Ti2Sn3O10 (titanium tin oxide) (space group P42/mnm, #136) / HSE06 hybrid DFT (remark: doubtful: it includes the strain energy of another functional's geometry) / energy relative to the ordered Cmm2 structure -4.100 meV atom⁻¹
SiCO4 (space group P21, #4), (010) biaxial strain, ε = +2.4% / DFT-LDA / atomic volume 10.4 A^3/atom
TiC (titanium carbide) (space group Fm-3m, #225), same cell size and shape as VC / rev-vdW-DF2 (remark: without LO-TO splitting) / maximum zone-center phonon frequency (no LO-TO splitting) 641 1/cm
YGa2AlN4 (yttrium gallium aluminum nitride) (space group Pm, #6) / rVV10 / CBM effective mass 0.17 m₀
ScB7N8 (space group Cm, #8) / GFN1-xTB (tight binding) / atomic volume 9.1 A^3/atom
ordered Cd0.5Zn0.5S (space group P3m1, #156), -1.2% uniaxial strain parallel to [0001] / DFT (PBE) / atomic volume 22.8 A^3/atom
beta-GaAlO3, (010) biaxial strain, ε = -1.2% / DFT (PBE) / a-axis lattice constant 12.02 Å / unit-cell parameter b 3.010 Å / unit cell dimension c 5.716 Å / ρ_calc 4.796 g/cm^3 / mean distance to the closest neighbouring atom 1.853 Å / smallest first-neighbour distance of aluminum 1.856 Å
AlP (aluminum phosphide), atomically thin sheet / DFT (PBE) / lowest zone-center optical phonon frequency (negative if imaginary) 52.62 1/cm
SnSSe, atomically thin sheet, both in-plane lattice constants changed by +4.8% / PBE+D3(BJ) (remark: doubtful) / electron affinity 5.25 eV
K2PbGeO4 (space group C2, #5) / DFT (PBEsol) / atomic volume 17.6 A^3/atom
BP (space group P-6m2, #187), (0001) biaxial strain, ε = +1% / GFN1-xTB (tight binding) (remark: doubtful) / CBM effective mass 0.74 m₀; vs experiment: unstrained BP (zincblende, F-43m): electron mass 0.67 m_e (300 K)
TiOF2 (space group P4/mmm, #123) / GW (G0W0 from LDA) / calculated smallest valence-to-conduction band gap at the same k-point 4.182 eV
cubic Cs3Sb / DFT (PBEsol) / a-axis lattice constant 9.044 Å / ρ_calc 4.673 g/cm^3 / mean distance to the closest neighbouring atom 3.916 Å / smallest first-neighbour distance of antimony 3.916 Å / distance from Sb to its farthest first-shell neighbor 3.916 Å; vs experiment: a = 9.18 Å (powder, X-ray diffraction), density 4.4 g/cm³ (cubic)
Sr2MgReO6 (space group Fm-3m) / DFT (PBE) / bulk modulus K 131 GPa
Cd5S4Se (space group Cm), +3% biaxial strain in the (010) plane, other dimensions held / PET-OMAD-S (machine-learned potential) / total energy per atom referenced to zero strain 17.45 meV atom⁻¹ / avg. in-plane stress (+ = tension) 3.456 GPa
Sb3Se2S (space group P-3m1, #164) / DFT-LDA / calculated VBM–CBM gap 0.00 eV